First-principles data

According to MN15-L, chalcopyrite silver aluminum selenide has a hole effective mass (harmonic mean over directions) of 0.586 mₑ.
According to DFT (PBEsol), GeMgS$_3$ (Pnma) has a m$_e$* of 0.41 mₑ.
At the r2SCAN meta-GGA level, InLiO (Pmmm) (at 2.5 GPa) shows a V/N of 12.9 Å³ per atom.
According to TASK, Au$_5$NaZn (I$\bar{4}$m2) (remark: doubtful: the k-mesh, or the interpolation on it, may be too coarse) has an electronic DOS in a window of about ±0.2 eV centered on the Fermi energy of 0.191 states/eV per atom.
According to rev-vdW-DF2, Br$_6$HfSn (C2/m) has a formation energy from the elements of -1.41 eV atom⁻¹.
At the HSE06 hybrid DFT level, Hg$_6$Mg$_2$S$_5$Se$_3$ (P3m1) shows a theoretical E$_g$ (direct) of 0.414 eV.
According to DFT-LDA, V$_5$W$_3$ (P4/mmm) has an electronic DOS in a window of about ±0.2 eV centered on the Fermi energy of 1.120 states/eV per atom.
At the EAM (force field) level, MoPt$_{12}$ (Im$\bar{3}$) shows a speed of sound (longitudinal, polycrystalline) of 3.855 km/s, a S-wave velocity of the polycrystalline material of 1.586 km/s and a θ$_D$ from the mean sound velocity of 212.1 K.
At the PET-OMAD-S (machine-learned potential) level, Al$_2$Cd$_2$F$_2$GeO$_8$Si (C2) (-2.4% uniaxial strain along [010]) shows an E(ε) − E(0) of 4.613 meV per atom and a stress along the uniaxial loading direction (positive for tension) of -5.591 GPa.
According to DFT (PBEsol), LiCu3 (Pm-3m) (on the lattice of AuCu3) has a VRH Poisson's ratio of 0.294, a speed of sound (longitudinal, polycrystalline) of 3.910 km/s, a S-wave velocity of the polycrystalline material of 2.113 km/s and a θ$_D$ from the mean sound velocity of 298.7 K.
According to r2SCAN meta-GGA, Pb$_6$STe$_5$ (C2/m) (-2% biaxial strain in the (010) plane) has a hole effective mass (harmonic mean over directions) of 0.126 mₑ, an E(ε) − E(0) of 7.529 meV per atom and a mean in-plane normal stress in the tension-positive convention of -1.849 GPa.
According to r2SCAN meta-GGA, S$_2$SeY$_2$ (C2/m) has a hole effective mass (harmonic mean over directions) of 0.502 mₑ and a ΔE vs. Immm order of 23.60 meV per atom.
At the PET-OMAD-S (machine-learned potential) level, GeMg$_2$SiSr$_2$ (P2$_1$/m) shows a minimum optical phonon frequency ω$_{min}$ at the Γ point (imaginary modes negative) of 77.70 1/cm.
At the WC level, MgO$_6$W$_2$ (P$\bar{3}$1m) shows an electronic DOS in a window of about ±0.2 eV centered on the Fermi energy of 0.717 states/eV per atom.
At the DFT (PBEsol) level, FSmTe (P4/nmm) shows a formation energy from the elements of -2.49 eV atom⁻¹.
At the r2SCAN meta-GGA level, LiAs3O8 (C2/m) (+1.5% biaxial strain in the (001) plane) shows a theoretical band gap of 1.77 eV.
At the optB86b-vdW level, ditungsten trinitride (P6$_3$/mmc) shows an electronic DOS in a window of about ±0.2 eV centered on the Fermi energy of 0.402 states/eV per atom.
According to HSE06+D3, C$_6$H$_4$ClNO$_2$ (P$\bar{1}$) (at 1.5 GPa) has an a-axis lattice constant of 3.640 Å, a length of lattice vector b of 5.624 Å, a unit cell dimension c of 14.33 Å, a density of 1.830 g cm⁻³ and a nearest-neighbor distance averaged over all atoms of 1.194 Å. In experiments on C6H4ClNO2 (P-1), a = 3.741, b = 5.761, c = 14.737 Å (single crystal, 90 K, single-crystal X-ray diffraction, on the paper's own axes).
At the GFN1-xTB (tight binding) level, 8H-SiC (P63mc) (-1.6% biaxial strain in the (11-20) plane) shows a m$_e$* of 0.54 mₑ. Experimentally, unstrained SiC (alpha, wurtzite, P63mc) has an electron mass of 0.6 m_e (300 K).
At the DFT (PBEsol) level, CuMoNb$_2$ (P4/mmm) shows a V/N of 15.5 Å³ per atom.
At the HSE06 hybrid DFT level, Au$_2$CoNi$_2$ (I4mm) shows a theoretical band gap of 0.00 eV.
At the rVV10 level, C$_{12}$H$_{16}$CdN$_2$S$_8$ (C2/m) (remark: doubtful) shows a hole effective mass (harmonic mean over directions) of 2.506 mₑ.
According to N12, AgCrZr$_2$ (P4/mmm) has a minimum optical phonon frequency ω$_{min}$ at the Γ point (imaginary modes negative) of 70.26 1/cm.
According to HSE06 hybrid DFT, Mg$_2$Se$_5$SnSr$_2$ (I4mm) has a theoretical band gap of 1.11 eV.
According to r2SCAN meta-GGA, Hg$_2$InNaS$_4$ (Cm) (on the lattice of AgHg2InS4) has an optical transition energy (median) of 5.090 eV.
At the B1WC level, Ba3ZnP2O (P4/mmm) shows a theoretical band gap of 1.30 eV.
According to SevenNet-0 (machine-learned potential), Ge$_4$Rh$_6$Y (P$\bar{6}$m2) has a minimum optical phonon frequency ω$_{min}$ at the Γ point (imaginary modes negative) of 75.70 1/cm.
At the DFT (PBEsol) level, AlCu$_2$FeO$_4$ (P$\bar{3}$m1) (+1% biaxial strain in the (10-10) plane) shows a unit cell dimension c of 11.49 Å, a density of 5.742 g cm⁻³, a nearest-neighbor distance averaged over all atoms of 1.872 Å, a shortest bond length from Fe to its first coordination sphere of 1.924 Å, a longest Fe bond length in the first coordination shell of 1.928 Å and a strain perpendicular to the (10$\bar{1}$0) plane of -1.051 %.
At the mBEEF level, Ag$_2$Cu$_5$ (I4/mmm) (remark: doubtful: it includes the strain energy of another functional's geometry) shows a formation energy from the elements of 0.06 eV atom⁻¹.
According to MGGAC, HfS$_6$VZr (R3) has an electronic DOS in a window of about ±0.2 eV centered on the Fermi energy of 0.571 states/eV per atom, a spin polarization around the Fermi energy of 98.28 % and a highest spin magnetic moment among all atomic sites of 1.286 Bohr magnetons.
According to HSE06 hybrid DFT, RuCo3NiAg3 (P1) (P1 order with 43% unlike pairs) (remark: doubtful: it includes the strain energy of another functional's geometry) has an energy relative to the P1 ordering with 40% unlike pairs of 11.12 meV per atom.
At the MACE-MPA-0 (machine-learned potential) level, Al$_6$Co$_3$Cu (P3m1) shows a shear modulus (VRH average) of 78.71 GPa, a Young's modulus (Voigt–Reuss–Hill average) of 197.5 GPa, a C11 of 227.5 GPa, a C12 of 84.11 GPa, a C13 of 74.98 GPa and a C33 of 288.1 GPa.